scheelite-type HfSiO4 (I41/a) | PET-MAD-S 1.6 (machine-learned potential) | mean lattice thermal conductivity at 300 K 14.83 W/(m K) | lattice thermal conductivity across the c axis at 300 K 17.43 W/(m K) | lattice thermal conductivity along the c axis at 300 K 9.621 W/(m K) | mean lattice thermal conductivity at 300 K with a single isotope of each element 14.93 W/(m K); vs expt.: HfSiO4 (I41/amd): thermal conductivity = 11 W/(m K) (polycrystal, 295 K), thermal conductivity = 13.3 W/(m K) (polycrystal, 97.6% dense, 303 K, laser flash and hot disk)
La2YO3 (lanthanum yttrium oxide) (P-3m1), (0001)-plane biaxial strain: -1.2% | WC | computed band gap 0.00 eV
K2BaTa2O7 (potassium barium tantalum oxide) (I4/mmm) | r2SCAN+D3(BJ) | formation energy -3.03 eV per atom
Fe2CoPtNi2 (P4mm), -0.8% biaxial strain in the (110) plane | r²SCAN | lowest optical phonon at the zone centre (negative if imaginary) -177.8 cm⁻¹